Calculated properties

Experiment gives Si3N4 (P63/m) a volume of 10.39 Å³/atom (150 K, diffraction).
Task: estimate the PBEsol result for willemite-II trisilicon tetranitride [I-43d].
Answer: mean atomic volume 9.7 A^3/atom

Q: What does PBE give for orthorhombic ZrNbTi₂O₈ (zirconium niobium titanium oxide) [C222]?
A: The mean atomic volume is 12.9 A^3/atom.

Task: estimate the PBE result for MnFe5Co [Cm] (+1% biaxial strain in the (100) plane).
Answer: mean atomic volume 11.6 A^3/atom

Q: What does PBEsol give for rhombohedral ordered SnS₁.₅Te₀.₅ [R-3m] (+1% axial strain in the [11-20] direction)?
A: The mean atomic volume is 25.6 A^3/atom.

Q: What does LDA give for tetragonal Sb₂TiScO₆ [I4/m] (under 12 GPa)?
A: The mean atomic volume is 11.1 A^3/atom.

Q: What does PBE give for tetragonal EuPdPtAs₂ (europium palladium platinum arsenide) [P4/nmm] ((001) in-plane biaxial strain of +1.5%)?
A: The mean atomic volume is 20.1 A^3/atom.

Q: What does WC give for Hf3Ti5Si8 [Pm]?
A: The mean atomic volume is 15.5 A^3/atom.

Task: estimate the r2SCAN+rVV10 result for tetragonal GeBi₂S₂Te₂ [I-4m2] (under 6 GPa).
Answer: mean atomic volume 26.8 A^3/atom

Q: What does GFN1-xTB (tight binding) give for orthorhombic TaWMo₂S₈ (tantalum tungsten molybdenum sulfide) [Pmm2] (+1.2% axial strain in the [100] direction)?
A: The mean atomic volume is 17.3 A^3/atom.

As measured, NaSn2 (C2/m) has a volume of 28.91 Å³/atom (150 K, diffraction).
Q: What does PBE give for tetragonal NaSn₂ intermetallic [I4/mmm]?
A: The mean atomic volume is 28.7 A^3/atom.

In experiments on Ta (P-421m), the volume is 18.41 Å³/atom (diffraction).
Q: What does PBE give for beta-Ta [P42/mnm]?
A: The mean atomic volume is 18.7 A^3/atom.

Task: estimate the PET-OMAD-S (machine-learned potential) result for alpha-trigermanium tetranitride ((10-10) in-plane biaxial strain of -1%).
Answer: mean atomic volume 12.3 A^3/atom